First-principles data

[PBEsol] Sc₂SbAsO₆ in #160, (101̄0) plane strained biaxially by -0.8%: lowest q = 0 optical phonon frequency ν_opt (minus sign if imaginary) = 45.95 cm^-1
[r²SCAN] LuZrTi4Co6 in I4/mmm: enthalpy of formation = -0.36 eV/atom
[PET-OMat-S (machine-learned potential)] TiPdSi₂ in #31: arithmetic mean of the Voigt and Reuss shear moduli = 49.77 GPa, Hill Young's modulus EH = 134.2 GPa, Poisson's ratio (Voigt–Reuss–Hill average) = 0.348, speed of sound (longitudinal, polycrystalline) = 5.956 km s⁻¹, transverse elastic wave velocity in the polycrystal = 2.878 km s⁻¹, Debye temperature from elastic constants = 394.6 K
[HSE06] GdSnO in #129: elastic constant C13 = 50.98 GPa, elastic constant C33 = 118.9 GPa, elastic constant C44 = 21.13 GPa, largest single-site spin moment (m_max) = 6.937 μB, Poisson's ratio (Voigt–Reuss–Hill average) = 0.287, speed of sound (longitudinal, polycrystalline) = 3.953 km s⁻¹
[rMS-RPBEl] InAu₂Sb in #6: enthalpy of formation = -0.16 eV/atom
[PET-OMat-S (machine-learned potential)] rhombohedral Bi in R-3m, +1.6% biaxial strain in the (11-20) plane, other dimensions held: lowest q = 0 optical phonon frequency ν_opt (minus sign if imaginary) = 79.49 cm^-1
[MACE-MPA-0 (machine-learned potential)] SrCoGa in #129: lowest q = 0 optical phonon frequency ν_opt (minus sign if imaginary) = 72.58 cm^-1
[vdW-DF-cx] Ba₂Sr₂SbBr₅ in #71: mean atomic volume = 38.0 Å^3/atom
[r²SCAN] Ba₃OS₂ in #164: enthalpy of formation = -2.48 eV/atom
[PET-OMAD-S (machine-learned potential)] Nb₃Mo in #123: B0 = 171 GPa [measured: Nb0.75Mo0.25 (alloy, Im-3m): bulk modulus = 188.8 GPa (298 K, ultrasonic pulse superposition)]
[HSE06] RbZnP in #187, keeping the KZnP lattice: theoretical lowest direct band-gap energy E_dir = 1.859 eV
[PET-MAD-S 1.6 (machine-learned potential)] Zr3CuAu2Ga3Sn3 in P-1, -1% biaxial strain in the (010) plane: elastic strain energy = 2.161 meV atom⁻¹, average in-plane normal stress (+ tensile, − compressive) = -1.830 GPa
[r2SCAN+D3(BJ)] CdI2-type HfSe₂, (0001) plane strained biaxially by -3.6% (remark: without LO-TO splitting): highest phonon wavenumber at q = 0 (without LO–TO splitting) = 240 cm^-1
[LDA] Ca2AgIn in P4/mmm: density of states within about 0.2 eV of the Fermi energy = 0.685 states/eV per atom
[PBEsol] SiC in #156, -3% strain applied along the [112̄0] axis: lowest q = 0 optical phonon frequency ν_opt (minus sign if imaginary) = 159.5 cm^-1
[r²SCAN] Rb₂AuCl in #63, +2.4% strain applied along the [010] axis (remark: without LO-TO splitting): highest phonon wavenumber at q = 0 (without LO–TO splitting) = 137 cm^-1